{"compound": "hcp Hf", "space_group": "P63/mmc", "method": "DFT-LDA", "remark": "without LO-TO splitting", "highest zone-center phonon frequency [cm-1]": 112}
{"compound": "CaLaFeTiO6", "space_group": "F-43m", "method": "MACE-MPA-0 (machine-learned potential)", "remark": "without LO-TO splitting", "highest zone-center phonon frequency [cm-1]": 663}
{"compound": "Pb2SSe", "space_group": "R-3m", "method": "r2SCAN meta-GGA", "remark": "without LO-TO splitting", "highest zone-center phonon frequency [cm-1]": 191}
{"compound": "diindium monoxide", "space_group": "Pn-3m", "method": "PET-OMAD-S (machine-learned potential)", "remark": "without LO-TO splitting", "highest zone-center phonon frequency [cm-1]": 326}
{"compound": "indium(II) telluride", "system": "two-dimensional (2D) nanosheet", "method": "DFT-LDA", "remark": "without LO-TO splitting", "highest zone-center phonon frequency [cm-1]": 212}
{"compound": "Ba2ZrTiO6", "space_group": "Fm-3m", "method": "DFT (PBEsol)", "remark": "without LO-TO splitting", "highest zone-center phonon frequency [cm-1]": 771}
{"compound": "zinc blende cadmium(II) sulfide", "system": "-1.5% [001] uniaxial strain", "method": "DFT (PBEsol)", "remark": "without LO-TO splitting", "highest zone-center phonon frequency [cm-1]": 237, "experiment": "CdS (F-43m): highest zone-centre phonon 246 cm⁻¹ (film, 4.1 nm, 100 K, in situ resonant Raman)"}
{"compound": "ScTaP2", "space_group": "P63/mmc", "method": "PET-MAD-S 1.6 (machine-learned potential)", "remark": "without LO-TO splitting", "highest zone-center phonon frequency [cm-1]": 377}
{"compound": "dhcp aluminium", "space_group": "P63/mmc", "system": "biaxially strained by +1% in the (0001) plane", "method": "EAM (force field)", "remark": "without LO-TO splitting", "highest zone-center phonon frequency [cm-1]": 312}
{"compound": "CuCo2Ni3", "space_group": "C2/m", "method": "MACE-MPA-0 (machine-learned potential)", "remark": "without LO-TO splitting", "highest zone-center phonon frequency [cm-1]": 254}
{"compound": "zinc blende cobalt mononitride", "system": "-2.4% [111] uniaxial strain", "method": "DFT (PBE)", "remark": "without LO-TO splitting", "highest zone-center phonon frequency [cm-1]": 630}
{"compound": "CdAgCu2", "space_group": "P4/mmm", "method": "PET-OMAD-S (machine-learned potential)", "remark": "without LO-TO splitting", "highest zone-center phonon frequency [cm-1]": 196}